hybrid DFT (HSE06) run on monoclinic CaOF (space group #12) finished: computed smallest direct gap = 6.320 eV, shear modulus (Hill average) = 44.11 GPa, Young's modulus (Hill average) = 113.5 GPa, Poisson's ratio (Hill average) = 0.287, longitudinal speed of sound in a polycrystal = 6.845 km/s, transverse speed of sound in a polycrystal = 3.742 km/s
PBEsol+D3(BJ) run on Au2ZnSiSe4 (space group Pmn21), -3% uniaxial strain along [001], other dimensions held finished: computed smallest direct gap = 0.883 eV
DD-r2SCANH run on tetragonal Cs2PdHgBr6 (space group #139) finished: computed smallest direct gap = 2.695 eV, median energy of the optical transitions = 6.178 eV
hybrid DFT (HSE06) run on orthorhombic SnTe (tin monotelluride) (space group #62), [010]–[001] shear strain: +1.8% finished: computed smallest direct gap = 0.988 eV; vs lab value: unstrained SnTe (rock salt, Fm-3m): band gap = 0.18 eV
DFT (PBEsol) run on sinoite (disilicon dinitride oxide) finished: computed smallest direct gap = 4.927 eV
M06-SX run on tetragonal BaAg2SiSe4 (space group #121) finished: computed smallest direct gap = 2.143 eV, hole mass (harmonic mean over directions) = 0.413 m_e
HSE06+D3 run on monoclinic CH5NSe2 (space group #7), under an applied pressure of 4 GPa finished: computed smallest direct gap = 1.643 eV
HSE06+D3 run on H8TiN2F6 (space group P-3m1), at 3 GPa finished: computed smallest direct gap = 7.239 eV, median energy of the optical transitions = 15.02 eV
r2SCAN0 run on orthorhombic K2CdSn (space group #63) finished: computed smallest direct gap = 1.348 eV
rVV10 run on orthorhombic C2HCl5 (space group #62) finished: computed smallest direct gap = 4.156 eV
DFT (r2SCAN) run on tetragonal CuZnHgBSe4 (space group #82), [100] axis strained uniaxially by +0.5% finished: computed smallest direct gap = 0.494 eV
GLLB-SC run on Pb3CdSeTe3 (space group Cm), +3% biaxial strain in the (001) plane finished: computed smallest direct gap = 1.603 eV
hybrid DFT (HSE06) run on orthorhombic SrCaPd2O6 (space group #38), under uniaxial strain of -2.4% in the [010] direction, other dimensions fixed finished: computed smallest direct gap = 2.195 eV
HSE06@PBE run on trigonal PbBi2O6 (space group #162), under an applied pressure of 7.5 GPa finished: computed smallest direct gap = 1.499 eV
M08-SO run on orthorhombic Rb2PdBrCl2I (space group #38) finished: computed smallest direct gap = 4.787 eV
HSE06+D3(BJ) run on NbI5 (space group P-1), at 6 GPa finished: computed smallest direct gap = 0.884 eV, hole mass (harmonic mean over directions) = 0.347 m_e
DFT (PBEsol) run on orthorhombic In5AlP5Sb (space group #25) finished: computed smallest direct gap = 0.249 eV
HSEsol run on tetragonal MgCu2TiTe4 (space group #82) finished: computed smallest direct gap = 1.836 eV
DFT (r2SCAN) run on Ba2ZnSeO6 (space group R-3m) finished: computed smallest direct gap = 1.704 eV
BLYP run on rhombohedral Ga2B2N3P (space group #160) finished: computed smallest direct gap = 1.136 eV
hybrid DFT (HSE06) run on orthorhombic Cu2MgCl4 (space group #39), under an applied pressure of 1.5 GPa finished: computed smallest direct gap = 2.995 eV
DFT (PBEsol) run on triclinic MgCdHg2Se4 (space group #2), -2.4% (010) biaxial strain finished: computed smallest direct gap = 1.168 eV
hybrid DFT (HSE06) run on Cu2ScAlO4 (space group R-3m) finished: computed smallest direct gap = 3.535 eV
SG4 run on tetragonal Sr2CuInO3S (space group #129) finished: computed smallest direct gap = 0.791 eV; vs lab value: band gap = 2.29 eV (powder, diffuse reflectance)
B1WC run on triclinic PdS2Br6 (space group #2) finished: computed smallest direct gap = 2.294 eV
DFT (LDA) run on C4H12Si (space group Pnma), at 2 GPa finished: computed smallest direct gap = 5.862 eV
HSE06+D3 run on C10H8FNO2S (space group P-1) finished: computed smallest direct gap = 5.273 eV
DSH run on PbIn2SnO6 (space group R-3) finished: computed smallest direct gap = 3.904 eV
HLE17 run on tetragonal Cd2AuGaSe4 (space group #121) finished: computed smallest direct gap = 0.682 eV
HSE06@PBE run on tetragonal KLiSn4Cl10 (space group #97), under an applied pressure of 1.5 GPa finished: computed smallest direct gap = 3.677 eV
hybrid DFT (HSE06) run on Cu4AlGa2BS8 (space group C2), -0.5% biaxial strain in the (001) plane finished: computed smallest direct gap = 2.826 eV
hybrid DFT (HSE06) run on monoclinic YSc2Al2N5 (space group #12), +1% (001) biaxial strain finished: computed smallest direct gap = 2.244 eV